Computed values

La4N2Te3 [Pnnm]; GGA-PBE; formation energy: -1.56 eV per atom
intermetallic Ag5CuSn2 [Pmm2]; PET-MAD-S 1.6 (machine-learned potential); formation energy: 0.06 eV per atom
Hf2Si3CGe4 [R3m]; r²SCAN (remark: doubtful: it includes the strain energy of another functional's geometry); formation energy: 0.30 eV per atom
tungsten tin sulfide WSnS4 [Pmma]; PBE+D3(BJ); formation energy: -0.43 eV per atom
rutile hafnium(IV) oxide; GGA-PBE (remark: doubtful: it includes the strain energy of another functional's geometry); formation energy: -3.49 eV per atom [experimental value: HfO2 (P21/c): formation enthalpy -1145 kJ/mol (298 K, Barin thermochemical tables)]
intermetallic Ru2Ni [P63/mmc]; GGA-PBEsol; formation energy: 0.09 eV per atom
L21 GaCoFe2 [Fm-3m]; PET-OMat-S (machine-learned potential); formation energy: -0.04 eV per atom
RbCdBr3 [P63mc]; r²SCAN; formation energy: -1.55 eV per atom [experimental value: RbCdBr3 (Pnma): formation enthalpy -727 kJ/mol, or -1.507 eV per atom (by solution calorimetry)]